DFT results

Crystal, Space group, Case, Functional, Remark, Result, observed
Zn2GeSiN4, P21, -3% biaxial strain in the (001) plane, GGA-PBEsol, -, total energy per atom referenced to zero strain 23.59 meV/atom; average of the two in-plane principal stresses (tension taken as positive) -11.56 GPa, -
In2PAs, P-4m2, -1% biaxial strain in the (110) plane, GGA-PBE, -, lattice parameter a 4.299 Å; c lattice constant 6.010 Å; theoretical density 5.018 g/cm^3; mean nearest-neighbour (NN) spacing 2.608 Å; smallest first-neighbour distance of phosphorus 2.593 Å; largest P–ligand distance in the first coordination shell 2.593 Å, -
NaBiF4 (sodium bismuth fluoride), No. 166, -, LDA, -, lowest ω_opt(Γ) (< 0 if imaginary) 87.41 1/cm; average high-frequency dielectric constant 2.838; long-wavelength index of refraction (isotropic average) 1.685; double refraction (ne − no) -0.033, -
Ag3CuNi2Sn2, No. 115, -, GGA-PBE, doubtful: it includes the strain energy of another functional's geometry, formation energy per atom 0.07 eV atom⁻¹, -
NbAl5, No. 182, uniaxial [0001] strain of -0.8%, GGA-PBE, "doubtful: the average over energy may be far from the value at the Fermi level itself, and can even change the other way", mean density of states in a window of roughly ±0.4 eV centred on EF 0.501 states/eV per atom, -
Mg4ZnO5, I4/mmm, -, GGA-PBE, -, harmonic mean of the directional hole effective masses 0.874 m0, -
TiSiC2, Cm, -1.2% biaxial strain in the (001) plane, GGA-PBE, -, lattice parameter a 36.42 Å; lattice parameter b 3.171 Å; c lattice constant 5.659 Å; theoretical density 3.560 g/cm^3; mean nearest-neighbour (NN) spacing 1.922 Å; smallest first-neighbour distance of carbon 1.850 Å, -
Mo3Al, Immm, +3% shear strain between [010] and [001], GGA-PBE, -, mean density of states in a window of roughly ±0.2 eV centred on EF 0.772 states/eV per atom; mean magnitude of the group velocity on the Fermi surface 3.679 10⁵ m/s; total energy per atom referenced to zero strain 3.010 meV/atom; τ_shear 2.046 GPa, -
kalsilite (KAlSiO4), P63, -, r²SCAN, -, calculated VBM–CBM gap 5.22 eV, -
TaCrN2, No. 156, nonmagnetic calculation, LDA, -, mean density of states in a window of roughly ±0.4 eV centred on EF 0.640 states/eV per atom, -
wurtzite ZnTe, P63mc, -, PET-OMat-S (machine-learned potential), -, volume 29.6 A^3/atom, volume 27.59 Å³/atom (diffraction)
Cs2NaSbCl6 double perovskite, -, -, GGA-PBE, -, calculated VBM–CBM gap 3.06 eV, -
In2Al2PBi3, No. 25, -, GGA-PBE, -, volume 33.1 A^3/atom, -
MnFePt6, No. 123, -, GGA-PBE, -, net magnetic moment μ 1.11 μB per atom, -
GeSi2N4, No. 9, -1% (001) biaxial strain, GFN1-xTB (tight binding), -, total energy per atom referenced to zero strain 2.396 meV/atom; average of the two in-plane principal stresses (tension taken as positive) -3.576 GPa, -
K2TaNbS6, No. 83, pressure: 6 GPa, GGA-PBE, -, lattice parameter a 6.577 Å; c lattice constant 4.860 Å; theoretical density 4.300 g/cm^3; mean nearest-neighbour (NN) spacing 2.520 Å, -